According to PBEsol, zinc-blende InSb [F-43m] (+3% biaxial strain in the (111) plane) has a lowest zone-centre optic mode frequency (negative when imaginary) of 160.4 1/cm, a direction-averaged lattice contribution to the thermal conductivity at 300 K of 11.72 W/m·K, an in-plane (⊥ c) lattice thermal conductivity at 300 K of 11.55 W/m·K, a κL,c(300 K) of 12.06 W/m·K and an average κL at 300 K (isotopically pure) of 11.78 W/m·K. When unstrained InSb (F-43m) is measured, the thermal conductivity is 15.9 W/(m K) (298 K) and the thermal conductivity is 20 W/(m K) (300 K). When unstrained InSb (zincblende, F-43m) is measured, the thermal conductivity is 18 W/(m K) (298 K).